compound, space group, system, theory, volume per atom [Å3/atom], measured
V3Ga2N, P4132, -, DFT (r2SCAN), 11.8, -
Ga2RuO6, P321, -, DFT (r2SCAN), 10.1, -
orthorhombic GaMo3N5, Pna2_1, -, r2SCAN+rVV10, 10.8, -
tetragonal Cu6InP3, P4/nmm, -, r2SCAN+rVV10, 14.4, -
rhombohedral Al2C, R-3, -, DFT (r2SCAN), 12.9, -
orthorhombic HfBe2B10, Cmce, -, DFT (r2SCAN), 8.3, -
triclinic La4NiSb5, P1, -, r2SCAN+rVV10, 33.1, -
orthorhombic Tl2SnS3, Pnma, -, r2SCAN+rVV10, 27.8, Tl2SnS3 (C2/m): volume = 27.15 Å³/atom (diffraction)
rhombohedral Ni3SnTeO8, R-3m, -, r2SCAN+U, 12.0, -
orthorhombic BaSr3Pt5, Pmc2_1, -, DFT (r2SCAN), 25.9, -
orthorhombic Ba(O2)F, Cmme, -, DFT (r2SCAN), 16.0, -
MgCoS2, I-42d, -, DFT (r2SCAN), 20.4, -
monoclinic HgZnSeI2, Cm, -, DFT (r2SCAN), 33.6, -
orthorhombic CaMn3Ge, Pmma, -, DFT (r2SCAN), 18.9, -
monoclinic Cu2Te, C2/m, spin-restricted, r2SCAN+rVV10, 18.7, -
orthorhombic ScAsS3, Pnma, spin-restricted, r2SCAN+rVV10, 22.2, -
tetragonal LaTa5N4, I-4m2, -, DFT (r2SCAN), 14.5, -
tetragonal BaMgO2, P4/nmm, -, DFT (r2SCAN), 15.1, -
monoclinic AlTi3O6, P2_1/c, -, DFT (r2SCAN), 9.9, -
CsAgMoS4, I-4, -, r2SCAN+rVV10, 27.3, -
monoclinic MnAlZrO5, P2_1/c, -, r2SCAN+U, 10.3, -
orthorhombic Fe2Co2B, Cmcm, -, DFT (r2SCAN), 10.2, -
orthorhombic ZnZrO3, Pca2_1, -, DFT (r2SCAN), 11.3, -
Ca2La2O5, P-3, -, DFT (r2SCAN), 15.7, -
triclinic Cu4SnTe4, P-1, -, r2SCAN+rVV10, 24.7, -
InAsSe3, Fdd2, -, r2SCAN+rVV10, 26.1, -
monoclinic GaAlTiO5, P2/c, spin-restricted, r2SCAN+U, 9.6, -
hexagonal Hf3GeC2, P6_3/mmc, -, revTPSS, 14.6, -
cubic YCu4Al, F-43m, -, DFT (r2SCAN), 14.7, -
triclinic Co2InAlO6, P-1, -, r2SCAN+U, 11.1, -
ThTe2, P4/n, -, r2SCAN+rVV10, 33.5, -
orthorhombic Nb4Ge3, Pnma, -, DFT (r2SCAN), 16.8, -